At the rev-vdW-DF2 level, a HgTl$_{2}$Se$_{2}$(010) slab (space group No. 55) (22.8 Å film) shows a calculated energy gap of 0.63 eV. At the hybrid DFT (HSE06) level, an IrV$_{2}$WO$_{8}$(100) slab (space group No. 44) (9.8 Å film) shows a calculated energy gap of 0.00 eV. At the hybrid DFT (HSE06) level, SrGeH6 (space group R-3m) shows a calculated energy gap of 1.47 eV. At the hybrid DFT (HSE06) level, a WTi$_{2}$B$_{2}$(100) slab (space group No. 127) (9.0 Å film) shows a calculated energy gap of 0.00 eV. According to GW (G₀W₀@r²SCAN), an ultrathin sheet of CdCl2-type CoCl$_{2}$ (2 layers) has a calculated energy gap of 4.51 eV. As measured, CoCl2 (R-3m) has a band gap of 3.9 eV (film, 1 layer, scanning tunnelling spectroscopy at low temperature). According to HSE12, a Pt$_{5}$Rh(100) slab (space group No. 65) (5.8 Å film) has a calculated energy gap of 0.00 eV. According to hybrid DFT (HSE06), Ca$_{3}$Ba$_{3}$AsP$_{5}$ (space group No. 146) has a calculated energy gap of 0.87 eV. At the DFT (PBEsol) level, an ordered AlAs$_{0.2}$Sb$_{0.8}$(100) slab (space group No. 44) (8.6 Å film) shows a calculated energy gap of 0.74 eV.